DFT results

formula	symmetry	case	lab value	theory	remark	result
AlGaS2Te	P43	-	-	TASK	-	hole eff. mass (directional harmonic avg.) 1.925 m_0
NaLi2Rh3S6	R-3, rhombohedral	uniaxial strain ε = +0.8% along [0001]	-	r2SCAN	-	calculated direct band gap 1.291 eV
Ba5Hf4O13	I4/mmm	+2% uniaxial strain along [001], other dimensions held	-	SG4	-	calculated band gap E_g 3.57 eV
cubic BaFeO3	-	uniaxial strain ε = +2.4% along [111]	-	optPBE-vdW	-	calculated band gap E_g 0.00 eV
ruthenium(III) oxide (Ru2O3)	C2/m, monoclinic	-	-	r2SCAN	-	cell volume per atom 10.8 A^3/atom
indium(III) oxide (In2O3)	C2/m, monoclinic	under biaxial strain of +1.5% in the (001) plane	-	r2SCAN	-	first-shell In bond distance (max.) 2.617 Å; strain component in the direction normal to (001) -1.485 %
BaLaO6I	P312	-	-	PBEsol	-	density ρ 5.253 g/cm³; mean nearest-neighbor separation 2.045 Å; unit-cell parameter a 5.844 Å; lattice parameter c 5.335 Å; average nearest-neighbor distance at the 6-coordinate La site 2.393 Å
silicon disulfide (SiS2)	I4/mcm, tetragonal	-	-	TASK	-	CBM effective mass 0.91 m_0
indium niobate (InNbO4)	P2_12_12, orthorhombic	-	InNbO4 (P2/c): volume 11.96 Å³/atom (diffraction)	r2SCAN	-	cell volume per atom 12.1 A^3/atom
LaPS	Pnma, orthorhombic	uniaxial strain ε = +3% along [100]	-	PBEsol	-	calculated direct band gap 0.538 eV
cubic strontium molybdate(IV)	-	-	-	AM05	-	cell volume per atom 12.3 A^3/atom
Ba2GaNbO6	Fm-3m, cubic	-	-	HSE06	-	density ρ 6.808 g/cm³; mean nearest-neighbor separation 2.165 Å; unit-cell parameter a 8.043 Å; average nearest-neighbor distance at the 12-coordinate Ba site 2.844 Å
niobium iron antimonide (NbFeSb)	P6_3mc, hexagonal	-	-	HSE06	-	calculated direct band gap 0.566 eV
MgLa4Ag2Zn	R-3m, rhombohedral	-	-	r²SCAN+D3(BJ)	-	average DOS within approximately ±0.2 eV of the Fermi level 1.030 states/eV per atom
MnNiSn	Cmcm	-	-	PET-OMat-S (machine-learned potential)	-	compression modulus 100 GPa
discandium carbide (Sc2C)	P-3m1, trigonal	pressurized to 16 GPa	-	AM05	-	reflectance (589 nm) 40.48 %; RI at 589 nm 2.582; imaginary part of the refractive index at 589 nm 2.127; RI at 193 nm 1.780; imaginary part of the refractive index at 193 nm 1.612
Rb2SeCl4Br2	I4/mmm	-	-	optPBE-vdW	-	hole eff. mass (directional harmonic avg.) 1.778 m_0
Ir7Hg	Fm-3m, cubic	under biaxial strain of -0.5% in the (111) plane	-	PET-MAD-S 1.6 (machine-learned potential)	-	cell volume per atom 14.7 A^3/atom
AlN	F-43m	-	-	vdW-DF-cx	doubtful	hole eff. mass (directional harmonic avg.) 0.663 m_0
Li2GeTe3	P1	-	-	r2SCAN	-	E_form -0.57 eV per atom
NaCdF3	R3c, rhombohedral	-	-	HSE06	-	calculated direct band gap 5.513 eV
Mn3Ag2	I4/mmm	-	-	PBEsol+SOC	-	magnetic moment per atom 2.16 Bohr magnetons per atom
Ba3SrGe2O6	P-3m1	-	-	PBEsol	without LO-TO splitting	highest-frequency Γ mode without LO–TO splitting 704 1/cm
C18H12N4	P-1	at 2 GPa	-	SCC-DFTB+LJ (tight binding)	-	CBM effective mass 2.39 m_0
CdAlBSnO6	R3, rhombohedral	-	-	PBEsol	-	calculated direct band gap 2.118 eV
HfV3CN2	Imm2, orthorhombic	lattice parameters set to HfNb3CN2 values	-	r2SCAN	-	mean nearest-neighbor separation 2.087 Å; average distance from the V site to the atoms in its nearest-neighbour shell 2.202 Å
CuV3O8	C2/m, monoclinic	-	-	TASK	-	calculated band gap E_g 0.00 eV
ordered W0.5Mo0.5Pd2	P4/mmm, tetragonal	+4.5% shear, axes [001] and [110]	-	r²SCAN+rVV10	-	reflectance (589 nm) 62.52 %; RI at 589 nm 2.401; imaginary part of the refractive index at 589 nm 3.749; RI at 193 nm 1.086; imaginary part of the refractive index at 193 nm 2.415
Na2TaNbO6	R3, rhombohedral	-	-	PBEsol	-	E_form -2.63 eV per atom
C6H16Al2Cl4N2	P-1	+1% uniaxial strain along [010], other dimensions held	-	HISS	-	calculated direct band gap 7.952 eV
MnB4	Immm	-	-	PBEsol	-	average DOS within approximately ±0.2 eV of the Fermi level 0.156 states/eV per atom; near-E_F spin polarization -14.58 %; largest on-site spin moment 0.563 Bohr magnetons
CaMnRuSi2	I-4m2, tetragonal	up-up-down spin configuration	-	r2SCAN	-	magnetic moment per atom 0.19 Bohr magnetons per atom